Calculated properties

1. C2MgO4 (P2_1/c), neutral O vacancy (2-fold site), periodic cell with 28 atoms: DD-r2SCANH (remark: doubtful) theoretical widest gap in the density of states around E_F 5.264 eV
2. α-PbO2-type GeO2 (Pbcn), Te-on-Ge substitution, substitution level 1/8: DD-r2SCANH theoretical widest gap in the density of states around E_F 3.297 eV, theoretical HOMO-LUMO gap 3.297 eV; vs experiment: undoped GeO2 (rutile, P42/mnm): band gap = 4.68 eV
3. ordered YSc0.5In0.5N2 (C2/m), neutral Y vacancy (site 1 of 2), periodic cell with 32 atoms: DFT-HSE06 theoretical widest gap in the density of states around E_F 1.709 eV, theoretical HOMO-LUMO gap 0.000 eV, total spin magnetic moment of the cell 3 μB, maximum atom-resolved spin moment 0.448 μB
4. CuGeO3, Cr-on-Cu substitution in a sheet, substitution level 1/6: r2SCAN+rVV10 theoretical widest gap in the density of states around E_F 1.047 eV, theoretical HOMO-LUMO gap 0.000 eV
5. F6K2Pd (P-3m1), Ni-on-Pd substitution, substitution level 1/6: DFT-HSE06 theoretical widest gap in the density of states around E_F 3.860 eV, theoretical HOMO-LUMO gap 3.860 eV
6. perovskite GeO3Zn (Pnma), Mg-on-Zn substitution, substitution level 1/8: DFT-PBEsol theoretical widest gap in the density of states around E_F 2.099 eV, theoretical HOMO-LUMO gap 2.099 eV
7. Ag2SiTe4Zn (I-42m): r2SCAN+SOC theoretical widest gap in the density of states around E_F 0.281 eV, theoretical HOMO-LUMO gap 0.281 eV
8. beta-cristobalite SiO2 (I-42d): optB88-vdW theoretical widest gap in the density of states around E_F 5.675 eV, theoretical HOMO-LUMO gap 5.675 eV; vs experiment: SiO2 (phase not stated): band gap = 9.0 eV (300 K)
9. ordered MoS0.5SeTe0.5, neutral Se vacancy (site 1 of 2) in a sheet, periodic cell with 36 atoms: DFT-r2SCAN theoretical widest gap in the density of states around E_F 0.899 eV, theoretical HOMO-LUMO gap 0.899 eV
10. HfS6Se2Sn3 (P3m1), neutral Se antisite on the S site (site 5 of 6), periodic cell with 36 atoms: r2SCAN+D3(BJ) theoretical widest gap in the density of states around E_F 0.762 eV, theoretical HOMO-LUMO gap 0.762 eV
11. ClKO2 (Cmcm): DFT-r2SCAN theoretical widest gap in the density of states around E_F 2.634 eV, theoretical HOMO-LUMO gap 2.634 eV
12. AgCKO3 (Pcca): DD-RSH-CAM theoretical widest gap in the density of states around E_F 5.491 eV, theoretical HOMO-LUMO gap 5.491 eV
13. ilmenite-type CaO3Sn, Cu-on-Ca substitution, substitution level 1/8: HSEsol (remark: doubtful) theoretical widest gap in the density of states around E_F 2.762 eV; vs experiment: undoped CaO3Sn (R-3): band gap = 4.4 eV (powder, optical absorption)
14. N6OP4 (Pnnm): PBE0 theoretical widest gap in the density of states around E_F 6.803 eV, theoretical HOMO-LUMO gap 6.803 eV
15. MgIn2Se4 (I-42m), S substituting for Se, 5% S: DFT-PBEsol theoretical widest gap in the density of states around E_F 0.986 eV, theoretical HOMO-LUMO gap 0.986 eV
16. HfS3 (P2_1/m), Te-on-Hf substitution, 25% Te substitution: DD-r2SCANH+SOC (remark: doubtful: the cells may differ in a second way, such as a distortion that only some of them made, so their differences needn't come from the stated change) theoretical widest gap in the density of states around E_F 1.999 eV, theoretical HOMO-LUMO gap 1.999 eV; vs experiment: undoped HfS3 (ZrSe3 type, P21/m): optical gap = 1.95 eV (diffuse reflectance spectroscopy)
17. IrNiO6Sr2 (I4/m): HISS theoretical widest gap in the density of states around E_F 2.342 eV, theoretical HOMO-LUMO gap 2.342 eV, maximum atom-resolved spin moment 1.804 μB
18. ClO4Sb3 (P2/c): DD-RSH-CAM theoretical widest gap in the density of states around E_F 4.662 eV, theoretical HOMO-LUMO gap 4.662 eV
19. CsN2V (Fd-3m), neutral native Cs interstitial, periodic cell with 32 atoms: r2SCAN+rVV10 theoretical widest gap in the density of states around E_F 0.743 eV, theoretical HOMO-LUMO gap 0.000 eV
20. sinoite (N2OSi2): optB88-vdW theoretical widest gap in the density of states around E_F 5.933 eV, theoretical HOMO-LUMO gap 5.933 eV
21. orthorhombic cordierite Al4Mg2O18Si5, neutral Al vacancy (site 2 of 2), periodic cell with 58 atoms: GW (G0W0@r2SCAN) theoretical widest gap in the density of states around E_F 2.952 eV, theoretical HOMO-LUMO gap 2.671 eV
22. BaBr2 (P31m), La-on-Ba substitution (site 1 of 2), substitution level 1/9: DFT-HSE06 theoretical widest gap in the density of states around E_F 4.656 eV, theoretical HOMO-LUMO gap 0.000 eV
23. Co2F6Pb (P-31m): B1WC (remark: doubtful) theoretical widest gap in the density of states around E_F 3.672 eV, theoretical HOMO-LUMO gap 3.672 eV
24. In7P6As (P1): PBEsol+D3(BJ) theoretical widest gap in the density of states around E_F 0.585 eV, theoretical HOMO-LUMO gap 0.585 eV
25. chalcostibite CuS2Sb: DFT-HSE06 theoretical widest gap in the density of states around E_F 1.572 eV, theoretical HOMO-LUMO gap 1.572 eV; vs experiment: band gap = 1.5 eV
26. tetragonal SrHfO3 (I4/mcm): GW (G0W0@r2SCAN) theoretical widest gap in the density of states around E_F 6.023 eV, theoretical HOMO-LUMO gap 6.023 eV; vs experiment: SrHfO3 (cubic perovskite, Pm-3m): band gap = 6.1 eV
27. In5AlP2As4 (P3m1): DFT-HSE06 theoretical widest gap in the density of states around E_F 0.871 eV, theoretical HOMO-LUMO gap 0.871 eV
28. HgSTe2Zn2 (P3m1): DFT-HSE06 theoretical widest gap in the density of states around E_F 0.482 eV, theoretical HOMO-LUMO gap 0.482 eV
29. beta-Cu3O8V2, S-on-O substitution (site 1 of 4), substitution level 1/16: DFT-HSE06 (remark: not the ground state) theoretical widest gap in the density of states around E_F 2.213 eV, theoretical HOMO-LUMO gap 2.213 eV, total spin magnetic moment of the cell 6 μB, maximum atom-resolved spin moment 0.773 μB; vs experiment: undoped Cu3O8V2 (P-1): band gap = 2.18 eV (powder, diffuse reflectance)
30. Ba3F3Se (R-3): DFT-PBEsol theoretical widest gap in the density of states around E_F 2.251 eV, theoretical HOMO-LUMO gap 0.314 eV
31. cubic BaO3Sn, Sc-on-Ba substitution, 14.3% Sc substitution: DFT-PBEsol theoretical widest gap in the density of states around E_F 0.992 eV, theoretical HOMO-LUMO gap 0.000 eV; vs experiment: undoped BaO3Sn (perovskite, Pm-3m): band gap = 3.1 eV
32. PtS2Se2Sn (C2), Fe-on-Sn substitution, substitution level 1/4: r2SCAN0 theoretical widest gap in the density of states around E_F 1.460 eV, theoretical HOMO-LUMO gap 1.460 eV, total spin magnetic moment of the cell 4 μB, maximum atom-resolved spin moment 3.623 μB